{"compound": "Ti2Nb3CrN6", "space_group": "Cm", "method": "DFT (PBE)", "DOS within ~0.4 eV of EF [states/eV per atom]": 0.497, "spin polarisation of the electronic states near the Fermi level [%]": 6.49, "highest spin magnetic moment among all atomic sites [Bohr magnetons]": 1.990}
{"compound": "GaAlP2", "space_group": "P3m1", "method": "DFT (PBE)", "lowest zone-center optical phonon frequency (negative if imaginary) [cm⁻¹]": 92.69, "average high-frequency dielectric constant": 9.302}
{"compound": "scandium tantalum oxide (ScTaO4)", "space_group": "P-4m2", "system": "using the VTaO4 cell parameters", "method": "DFT (PBEsol)", "effective mass of electrons [m_e]": 0.62}
{"compound": "yttrium scandium nitride (YSc4N5)", "space_group": "I4/mmm", "method": "PET-OMat-S (machine-learned potential)", "lowest zone-center optical phonon frequency (negative if imaginary) [cm⁻¹]": 126.2}
{"compound": "YAlN2", "space_group": "R-3m", "method": "rev-vdW-DF2", "directional harmonic mean hole mass ⟨1/mh*⟩⁻¹ [m_e]": 0.444, "Voigt–Reuss–Hill shear modulus [GPa]": 87.91, "isotropic Young's modulus in the Voigt–Reuss–Hill (VRH) scheme [GPa]": 227.8, "elastic constant C11 [GPa]": 327.6, "elastic constant C12 [GPa]": 132.9}
{"compound": "tungsten sulfide (WS2)", "system": "2D form", "method": "PET-MAD-S 1.6 (machine-learned potential)", "mean in-plane stiffness (2D Young's modulus) [N/m]": 139.9}
{"compound": "β-Sb2Te3", "method": "PBE+D4", "calculated electronic band gap [eV]": 0.00, "expt.": "Sb2Te3 (tetradymite, R-3m): band gap 0.3 eV (298 K)"}
{"compound": "Mo-Ru compound MoRu", "space_group": "P-6m2", "method": "PW91", "DOS within ~0.2 eV of EF [states/eV per atom]": 0.935, "mean magnitude of the group velocity on the Fermi surface [10⁵ m/s]": 4.946}
{"compound": "Fe-Ru compound FeRu", "space_group": "P4/nmm", "system": "(001) biaxial strain, ε = +3%", "method": "DFT (PBEsol)", "DOS within ~0.2 eV of EF [states/eV per atom]": 1.114, "spin polarisation of the electronic states near the Fermi level [%]": 2.88, "highest spin magnetic moment among all atomic sites [Bohr magnetons]": 2.280, "strain energy [meV/atom]": 18.33, "mean biaxial stress (tension positive) [GPa]": 7.557}
{"compound": "cesium nickel chloride (CsNiCl3)", "space_group": "P6_3/mmc", "system": "uniaxial [0001] strain of +2.4%, laterally clamped", "method": "r2SCANh", "magnetic moment [μ_B/atom]": 0.40}
{"compound": "Mg3Hg", "space_group": "P63/mmc", "method": "revPBE", "remark": "doubtful: the k-mesh, or the interpolation on it, may be too coarse", "electronic density of states at the Fermi level N(EF) [states/eV per atom]": 0.335}
{"compound": "CrW3C2N2", "space_group": "Fmm2", "system": "(001) biaxial strain, ε = +2.4%", "method": "DFT (PBEsol)", "DOS within ~0.2 eV of EF [states/eV per atom]": 0.408, "mean biaxial stress (tension positive) [GPa]": 20.15}
{"compound": "ordered Mg0.5Zn0.5Se", "space_group": "P3m1", "method": "GW (G0W0 from PBE)", "calculated electronic band gap [eV]": 2.70}
{"compound": "Mn-Au compound MnAu2", "space_group": "I4/mmm", "system": "(001) biaxial strain, ε = +1.5%", "method": "DFT (PBEsol)", "a [Å]": 3.395, "crystallographic density Dx [g/cm³]": 15.15, "average distance from each atom to its closest neighbor [Å]": 2.766, "shortest Mn–neighbor distance in the first coordination shell [Å]": 2.770, "strain perpendicular to the (001) plane [%]": -1.854, "expt.": "unstrained MnAu2 (body-centred tetragonal, I4/mmm): a = 3.363 Å (powder, Debye-Scherrer X-ray diffraction), density 15.33 g/cm³ (powder, Debye-Scherrer X-ray diffraction)"}
{"compound": "Ni-Cu-Zn compound NiCu2Zn", "space_group": "P4/mmm", "system": "pressure: 4 GPa", "method": "DFT (PBE)", "mean atomic volume [A^3/atom]": 11.7, "expt.": "NiCu2Zn (P4/mmm) at ambient pressure: volume 12.01 Å³/atom (diffraction)"}
{"compound": "w-BN", "space_group": "P6_3mc", "system": "(10-10) biaxial strain, ε = +2%", "method": "DFT (PBE)", "remark": "without LO-TO splitting", "highest optical phonon frequency at Γ [cm⁻¹]": 1085, "expt.": "unstrained BN (hexagonal, AA' stacking, P63/mmc): highest zone-centre phonon 1366 cm⁻¹ (Raman spectroscopy)"}
{"compound": "InGaNSb", "space_group": "R3m", "system": "-1.6% uniaxial strain along [0001]", "method": "DFT (PBEsol)", "remark": "doubtful", "mean magnitude of the group velocity on the Fermi surface [10⁵ m/s]": 4.116, "strain energy [meV/atom]": 1.600}
{"compound": "diamond-cubic Ge", "space_group": "Fd-3m", "method": "DFT (PBEsol)", "ν (Hill average)": 0.214, "HV (empirical estimate) [GPa]": 7.231, "polycrystalline longitudinal elastic wave velocity vl [km/s]": 4.989, "speed of sound (shear waves, polycrystal) [km/s]": 3.009, "Debye temperature ΘD from the average sound velocity [K]": 349.3, "expt.": "Poisson's ratio 0.207 (isotropic average of measured elastic constants), Vickers hardness 780 kgf/mm² (diamond), longitudinal speed of sound 5.41 km/s, transverse speed of sound 3.18 km/s (298 K, quasi-isotropic), Debye temperature 370 K (diamond)"}
{"compound": "CrReO6", "space_group": "P4mm", "method": "PET-OMAD-S (machine-learned potential)", "remark": "without LO-TO splitting", "highest optical phonon frequency at Γ [cm⁻¹]": 929}
{"compound": "Hg3SbAs", "space_group": "Cmme", "system": "pressure: 1.5 GPa", "method": "DFT (PBEsol)", "DOS within ~0.2 eV of EF [states/eV per atom]": 0.359}
{"compound": "hafnium zirconium tantalum oxide (HfZrTa2O8)", "space_group": "Pm", "method": "DFT (r2SCAN)", "mean atomic volume [A^3/atom]": 11.1}
{"compound": "HfVO4", "space_group": "P-4m2", "method": "hybrid DFT (HSE06)", "magnetic moment [μ_B/atom]": 0.17}
{"compound": "Hf-Pd compound HfPd5", "space_group": "F-43m", "method": "PW91", "calculated electronic band gap [eV]": 0.00}
{"compound": "L10 PdFe", "space_group": "P4/mmm", "method": "CHGNet 0.3.0 (machine-learned potential)", "remark": "doubtful: it relaxed to a cell whose proportions differ from the given one's by over 8%; without LO-TO splitting", "highest optical phonon frequency at Γ [cm⁻¹]": 149}